{"compound": "Mg2ZnO3", "space_group": "C2/m", "system": "-3% biaxial strain in the (001) plane, other dimensions held", "method": "GGA-PBEsol", "calculated direct band gap [eV]": 3.275}
{"compound": "Rh₂O₃", "space_group": "#167", "system": "(0001) plane strained biaxially by -0.8%", "method": "GGA-PBE", "remark": "without LO-TO splitting", "highest phonon wavenumber at q = 0 (without LO–TO splitting) [cm⁻¹]": 597}
{"compound": "antifluorite Mg₂C", "method": "HSE", "calculated energy gap [eV]": 1.43}
{"compound": "Sr₂CuWO₆", "space_group": "#87", "method": "AM05", "calculated energy gap [eV]": 0.00}
{"compound": "Hf₂GeSiO₈", "space_group": "#6", "method": "PET-OMat-S (machine-learned potential)", "average volume per atom [Å³ per atom]": 10.8}
{"compound": "LiGaSTe", "space_group": "Pm", "method": "GGA-PBE", "remark": "doubtful: the cell's symmetry or starting geometry may have kept it from a lower structure", "mean bond length between the Li site and its 4 nearest neighbours [Å]": 2.530}
{"compound": "Mn2AgAl", "space_group": "P4/mmm", "system": "spins alternating (100) planes", "method": "LDA", "total magnetic moment per atom [μ_B/atom]": 0.00}
{"compound": "Cu3Au-type Pt₃In", "method": "LDA", "Hill-averaged Poisson ratio": 0.354, "aggregate compressional wave velocity V_P [km/s]": 4.351, "transverse wave speed c_T in a polycrystalline solid [km/s]": 2.067, "elastic Debye temperature θ_D [K]": 276.6, "experiment": "Debye temperature = 272 K (Cu3Au type, calorimetric, extrapolated to 0 K)"}
{"compound": "cubic LaAlO3", "space_group": "Pm-3m", "system": "-0.8% uniaxial strain along [111]", "method": "r²SCAN", "average volume per atom [Å³ per atom]": 10.8, "experiment": "unstrained LaAlO3 (Pm-3m): volume = 11.08 Å³/atom (diffraction)"}
{"compound": "TiIrSi₂", "space_group": "#123", "method": "MACE-MPA-0 (machine-learned potential)", "remark": "doubtful: it relaxed to a cell whose proportions differ from the given one's by over 8%", "G_VRH [GPa]": 49.61, "isotropic Young's modulus in the Voigt–Reuss–Hill (VRH) scheme [GPa]": 139.0, "c11 [GPa]": 289.1, "c12 [GPa]": 232.8, "c13 [GPa]": 205.6, "c33 [GPa]": 260.2}
{"compound": "Ge₃C", "space_group": "#156", "method": "GGA-PBEsol", "E_form [eV atom⁻¹]": 0.55}
{"compound": "KSbO₃", "space_group": "#62", "system": "(100)-plane biaxial strain: +2.4%, cell clamped out of plane", "method": "HSE06@PBE", "remark": "doubtful: a single step from semilocal orbitals may not be sound here", "calculated direct band gap [eV]": 0.411}